Simulation summary

r²SCAN+rVV10 run on Ag3InSb2S6 (space group R3, No. 146) finished: E_f = -0.30 eV atom⁻¹
DFT-r2SCAN run on chalcopyrite BeSiN2, (110) surface finished: surface formation energy = 2.72 J m⁻²
DFT-r2SCAN run on double perovskite Ba2MgWO6 (space group Fm-3m, No. 225) finished: average volume per atom = 13.3 Å³/atom; vs experiment: volume = 13.32 Å³/atom (diffraction)
DFT-HSE06 run on Li2SrBi3TcO13 (space group P-3, No. 147) finished: calculated energy band gap = 2.87 eV
DFT-r2SCAN run on Ti4P2N3 (space group P6_3/mmc, No. 194) finished: E_f = -1.44 eV atom⁻¹
DFT-HSE06 run on Ba6Sn7S20 (space group C2/c, No. 15) finished: calculated energy band gap = 2.57 eV
r²SCAN+rVV10 run on Bi4Si3O12 (space group I-43d) finished: E_f = -2.23 eV atom⁻¹
DFT-r2SCAN run on RbNbS2 (space group P6_3/mmc, No. 194) finished: B0 = 75 GPa
DFT-r2SCAN run on Li4Ca3Si2N6 (space group C2/m), (111) surface finished: surface formation energy = 1.16 J m⁻²
DFT-r2SCAN run on Cu2MgHfO4 (space group P2/m, No. 10) finished: average volume per atom = 12.5 Å³/atom
DFT-r2SCAN run on Ti4TaN4 (space group I4/m, No. 87) finished: G = 161 GPa, elastic modulus = 403 GPa
DFT-r2SCAN run on NaMn7Ir6As (space group P4/nmm) finished: maximum on-site magnetic moment = 3.51 μ_B, μ0M = 0.00 T, absolute spin polarisation at the Fermi level = 0.00 %, energy gain of the FM state over the most stable alternative spin configuration = -212 meV per magnetic atom
DFT-r2SCAN run on Ca5Mg4V6O24 (space group Fddd), (110) surface finished: surface formation energy = 1.08 J m⁻²
r²SCAN+D4 run on LiC6H4O3N·H2O (space group P2_1/c, No. 14) finished: B0 = 24 GPa
DFT-r2SCAN run on Sc2NiAs (space group Pmc21), (102) surface, no spin finished: surface formation energy = 1.20 J m⁻²
DFT-r2SCAN run on SrCu2SnSe4 (space group Ama2, No. 40) finished: E_f = -0.84 eV atom⁻¹
DFT-r2SCAN run on Zr3Mo2Si3C (space group P63/mcm) finished: crystal density = 6.77 g cm⁻³, formation energy ΔEcp relative to the most competing phases = 20 meV per atom, energy of cohesion = 6.35 eV atom⁻¹, density of states at the Fermi energy = 0.50 per eV per atom
an optimally tuned hybrid (PBE-based) run on Sr6Cd2As2S5 (space group R-3m, No. 166) finished: short-range HFX fraction αSR (tuned) = 24.5 %, mean-square spread of the Wannier orbital chosen for optimal tuning = 4.08 Å²
DFT-r2SCAN run on ScCo3B2 (space group P6/mmm, No. 191) finished: crystal density = 6.67 g cm⁻³, formation energy ΔEcp relative to the most competing phases = 7 meV per atom, energy of cohesion = 5.56 eV atom⁻¹, density of states at the Fermi energy = 0.33 per eV per atom
DFT-r2SCAN run on Pr2Si2S7 (space group P21/c) finished: E_f = -1.48 eV atom⁻¹
DFT-r2SCAN run on Ta9V2S2 (space group I4/mmm, No. 139) finished: E_f = -0.31 eV atom⁻¹
DFT-r2SCAN run on Sr15AcCr15AtO64 (space group P-4, No. 81) finished: magnetic moment = 0.00 Bohr magnetons per atom
RPBE run on Cu24AsSe6S5 (space group P1), (001) surface, slab: large (remark: relaxed again to a c axis 11% longer than its try's) finished: RPBE ΔE_ads(*H) = 0.52 eV
DFT-r2SCAN run on GaB6 (space group P-3m1, No. 164) finished: magnetic moment = 0.00 Bohr magnetons per atom